* MgGa2Ge in P4/mmm: r2SCAN atomic volume 18 Å3/atom
* RbSn2VBr8 in P-1: r2SCAN+U+rVV10 atomic volume 32 Å3/atom
* ordered V2W2.5Mo0.5 in P4/mmm: r2SCAN atomic volume 15 Å3/atom
* NaH in Pm-3m: r2SCAN atomic volume 13 Å3/atom; vs experimental value: NaH (Fm-3m): volume 14.53 Å³/atom (diffraction)
* Mg2Pt3Si2 in R3m: r2SCAN atomic volume 16 Å3/atom
* Ti2MnFe3 in P63/mmc: r2SCAN atomic volume 14 Å3/atom
* Ba6Te3Se2S in C2/m: r2SCAN+rVV10 atomic volume 39 Å3/atom
* RbKSiTe2S in C2/m: r2SCAN+rVV10 atomic volume 35 Å3/atom
* LaWGe3 in P63/mmc: r2SCAN atomic volume 20 Å3/atom
* Ni2SbSe3 in R-3m: r2SCAN+rVV10 atomic volume 19 Å3/atom
* K2NaBiSb2 in Ibam: r2SCAN+rVV10 atomic volume 37 Å3/atom
* C16H16BrNO in P21: r2SCAN+rVV10 atomic volume 10 Å3/atom
* Sc2NiCu6 in C2/m: r2SCAN atomic volume 13 Å3/atom
* SrRhGa5 in P4/mmm: r2SCAN atomic volume 19 Å3/atom
* TaZn7 in Fm-3m: r2SCAN atomic volume 15 Å3/atom
* ZrCo4P2 in P42/mnm: r2SCAN atomic volume 12 Å3/atom
* NpTaO4 in P2/c: r2SCAN+U atomic volume 13 Å3/atom
* CaHf4Rh5 in P4/mmm: r2SCAN atomic volume 18 Å3/atom
* C6H5O2N in P-1: r2SCAN+rVV10 atomic volume 9 Å3/atom; vs experimental value: volume 9.83 Å³/atom (293 K, diffraction)
* TmRh2Ge2 in I4/mmm: r2SCAN atomic volume 17 Å3/atom
* NaSr3Br7 in Cmcm: r2SCAN+rVV10 atomic volume 34 Å3/atom
* Rb4AgF5 in I4: r2SCAN atomic volume 21 Å3/atom
* YSc2Mg2 in Cmcm: r2SCAN atomic volume 25 Å3/atom
* Fe3Sn in Pmmn: r2SCAN atomic volume 14 Å3/atom; vs experimental value: Fe3Sn (P63/mmc): volume 13.98 Å³/atom (diffraction)